1. YInSbAsO8 (space group I-4m2): DFT (r2SCAN) static k value 18
2. ordered Ba0.25Sr0.75S (space group P4/mmm, #123): DFT (LDA) static k value 13
3. CsK2Rb2F5 (space group C2/m), -3% uniaxial strain along [001], other dimensions held: DFT (r2SCAN) static k value 6
4. BAl4As5 (space group I-4, #82): DFT (PBEsol) static k value 12
5. SrMg5P4 (space group P-3m1, #164): SG4 static k value 17
6. scheelite-type yttrium orthovanadate (space group I41/a, #88), (100) biaxial strain, ε = -2%: DFT (PBEsol) static k value 16 [experiment: unstrained YVO4 (I41/amd): static permittivity 11.03 (polycrystal, microwave TE01δ resonator)]
7. zirconium germanate (ZrGeO4) (space group Cmmm, #65): DFT (PBEsol) static k value 24
8. La2HfO5 (space group C2/c, #15): DFT (r2SCAN) static k value 24
9. CaNiF6 (space group R-3, #148): PBEsol+U static k value 6
10. BaAlGaTe4 (space group P-42m, #111): DFT (r2SCAN) static k value 10
11. ordered Zn0.5Cd0.5Se (space group Cm, #8), under 1 GPa pressure: DFT (r2SCAN) static k value 10
12. Zn2PN3 (space group Cmc21), +1% biaxial strain in the (010) plane: DFT (PBEsol) static k value 11
13. LiHfRhSi (space group F-43m, #216): DFT (PBEsol) static k value 26
14. MgCd2PClI2 (space group Pm, #6): DFT (r2SCAN) static k value 8
15. BaSrSe2O6 (space group R-3): DFT (PBEsol) static k value 11
16. BaHOBr (space group P3m1, #156): DFT (PBEsol) static k value 11
17. B6Sb5P (space group P31m), +3% shear strain between [11-20] and [0001]: DFT (PBEsol) (remark: doubtful) static k value 12
18. CsAuH3 (space group I4/mmm, #139): DFT (PBEsol) static k value 9
19. Ag2Au2SnPbO4 (space group C2): DFT (r2SCAN) (remark: doubtful) static k value 14
20. thortveitite (scandium disilicate), uniaxial [001] strain of +1%, laterally clamped: DFT (r2SCAN) static k value 10
21. MgZnGeO4 (space group Cmc21, #36): DFT (r2SCAN) static k value 18
22. Ba2Ga2Al2Se3S5 (space group P1, #1): DFT (r2SCAN) static k value 8
23. K4Li4SeS3 (space group I4mm, #107): DFT (PBEsol) static k value 8
24. NaLiIn2Te4 (space group I-4, #82): DFT (r2SCAN) static k value 9
25. Mg2LaTaO6 (space group R-3): DFT (PBEsol) static k value 39
26. RaP2O6 (space group P-31m, #162), lattice parameters set to RaAs2O6 values: DFT (r2SCAN) static k value 16
27. SrCdSn2O6 (space group R3, #146): DFT (r2SCAN) static k value 18
28. rock-salt ZnO (space group Fm-3m), -1.5% uniaxial strain along [111]: DFT (r2SCAN) static k value 23 [experiment: unstrained ZnO (wurtzite, P63mc): static permittivity 9]
29. CsAuZnTe2 (space group Cmme, #67): r2SCAN+D3(BJ)-ATM static k value 10
30. MgCdSeS (space group Cc, #9): DFT (PBEsol) static k value 8
31. titanite-type CaGe2O5 (space group C2/c), -2% uniaxial strain along [010]: DFT (r2SCAN) static k value 11 [experiment: unstrained CaGe2O5 (phase not stated): static permittivity 10.9 (ceramic, at 10 GHz)]
32. LiBeP (space group R-3m, #166): DFT (PBEsol) static k value 12